We ran DD-r2SCANH on C4H10N2O4 (P212121) (at 8 GPa) and found that its computed smallest valence-to-conduction band gap at the same k-point is 8.790 eV. Experimentally, C4H10N2O4 (P212121) at ambient pressure has an optical gap of 5.1 eV (single crystal, UV-vis absorbance and diffuse reflectance edge).

We ran PET-OMat-S (machine-learned potential) on ScRh2CoB (scandium rhodium cobalt boride) (P4/mmm) (remark: without LO-TO splitting) and found that its ω_max(Γ) is 599 cm^-1.

We ran HSE06 on Lu2Pb2O7 (lutetium lead oxide) (Fd-3m) and found that its onset of the high-absorption region (α ≥ 10/μm) is 3.499 eV, its spectral reflectance at 589 nm is 15.28 %, its n(589 nm) is 2.283, its extinction coefficient at 589 nm is 0.000, its n(193 nm) is 2.232 and its extinction coefficient at 193 nm is 0.929.

When C4H12F4O2Se2Sn2 (P-1) (at 8 GPa) is calculated with r2SCAN+D3(BJ), the lowest q = 0 optical phonon frequency ν_opt (minus sign if imaginary) is 76.74 cm^-1.

When HfZrMn4 intermetallic (F-43m) (up-up-down-down spin configuration) is calculated with v2-sregTM, the net spin moment is 0.0 μB per atom.

When Rh3PtAl4 intermetallic (Pmmm) is calculated with LDA (VWN), the electronic DOS in a window of about ±0.2 eV centered on the Fermi energy is 0.263 states/eV per atom.

When Pd3In7 intermetallic (Im-3m) is calculated with rev-vdW-DF2 (remark: doubtful: it includes the strain energy of another functional's geometry), the formation energy per atom is -0.4 eV atom⁻¹. Experimentally, Pd3In7 (Im-3m) has a formation enthalpy of -430 kJ/mol (at 300 K, by direct drop calorimetry).

When orthorhombic antiperovskite Sr3SiO is calculated with r²SCAN, the computed bandgap energy is 0.6 eV. As measured, it has an optical gap of 0.84 eV (from a Tauc plot for a direct gap, at room temperature, by diffuse reflectance, on a pressed powder).

We ran HSE06 on BaCa2Sn intermetallic (Cmcm) (biaxial ε∥ = +1.6%, (001) plane) and found that its electronic DOS in a window of about ±0.2 eV centered on the Fermi energy is 0.214 states/eV per atom, its strain energy per atom is 2.617 meV atom⁻¹ and its average in-plane stress (tensile positive) is 0.616 GPa.

When Ru2CoAl4 intermetallic (P4/mmm) is calculated with PBEsol, the formation energy per atom is -0.5 eV atom⁻¹.

We ran r2SCAN+D3(BJ) on CO2 (Pbcn) (-1.5% biaxial strain in the (100) plane) (remark: without LO-TO splitting) and found that its ω_max(Γ) is 2407 cm^-1. When CO2 (alpha-CO2 (cubic), Pa-3) is measured, the highest zone-centre phonon is 2344 cm⁻¹ (film, 65 K, infrared transmission spectroscopy).

We ran r2SCAN+rVV10 on ZrSnSe2Te2 (P-3m1) (biaxial ε∥ = +1.5%, (0001) plane) and found that its electronic DOS in a window of about ±0.2 eV centered on the Fermi energy is 0.223 states/eV per atom.